orthorhombic IrPtGe$_{2}$ (Pmn2$_{1}$, orthorhombic)
functional: r2SCAN
theoretical energy band gap: 0.00 eV

monoclinic RbAg(OH)$_{4}$ (C2/m, monoclinic)
functional: HSE06
theoretical energy band gap: 3.22 eV

MgSO4 (I41/amd)
functional: HSE06
theoretical energy band gap: 7.94 eV

LaNbO3 (Pnma), no spin
functional: r2SCAN
theoretical energy band gap: 0.00 eV

orthorhombic indium (Cmce, orthorhombic)
functional: r2SCAN+rVV10
theoretical energy band gap: 0.00 eV
experimental value: In (phase not stated): band gap 0 eV (a metal, no gap)

rhombohedral CaBi$_{12}$BeTe$_{21}$ (R3, rhombohedral)
functional: vdW-DF-cx
theoretical energy band gap: 0.00 eV

HgZnSbI (Pmma)
functional: HSE06+D3
theoretical energy band gap: 1.90 eV

trigonal BaGe$_{3}$SiO$_{9}$ (P3, trigonal)
functional: HSE06
theoretical energy band gap: 5.39 eV

Zr2SiN4 (Fd-3m)
functional: r2SCANh
theoretical energy band gap: 0.00 eV

MgZn7Ge4O16 (P2)
functional: HSE06
theoretical energy band gap: 3.85 eV

Ti4Sn14IrSbO40 (P-1)
functional: r2SCANh
theoretical energy band gap: 1.71 eV

trigonal Mg$_{3}$W$_{4}$Se$_{4}$S$_{4}$Cl$_{6}$ (P-3, trigonal)
functional: r2SCAN+rVV10
theoretical energy band gap: 1.47 eV

monoclinic Hf$_{3}$AsN$_{3}$ (C2/m, monoclinic)
functional: HSE06
theoretical energy band gap: 0.84 eV

cubic Tb$_{2}$MgS$_{4}$ (Fd-3m, cubic)
functional: HSE06
remark: 4f levels left out
theoretical energy band gap: 2.65 eV

monoclinic thulium tantalate (P2/c, monoclinic)
functional: HSE06
remark: 4f levels left out
theoretical energy band gap: 5.72 eV

orthorhombic magnesium molybdate (Cmcm, orthorhombic)
functional: HSE06
theoretical energy band gap: 5.43 eV
experimental value: MgMoO4 (C2/m): optical gap 4.97 eV (the energy at which the edge's Urbach tails converge, from 100 to 500 K, by optical absorption, on a single crystal)